Calculated properties

Mg3Y2Mn [P4/mmm] / PBEsol+SOC / net magnetization: 0.54 μ_B/atom
MgSnN2 [I-42d], +2% uniaxial strain along [100] / DSH / calculated minimum direct energy gap: 2.398 eV [experiment: unstrained MgSnN2 (alloy, Fm-3m): band gap = 2.3 eV]
Sn3ZnO4 [Amm2], (001) plane strained biaxially by -2% / MACE-MPA-0+D3(BJ) (machine-learned potential) (remark: without LO-TO splitting) / highest optical phonon frequency at Γ: 527 1/cm
FeCo2PdN [P4/mmm] / HSE06 / density of states within about 0.2 eV of the Fermi energy: 0.241 states/eV per atom / spin polarisation of the electronic states near the Fermi level: -70.01 % / max. atomic spin moment ms: 3.297 μB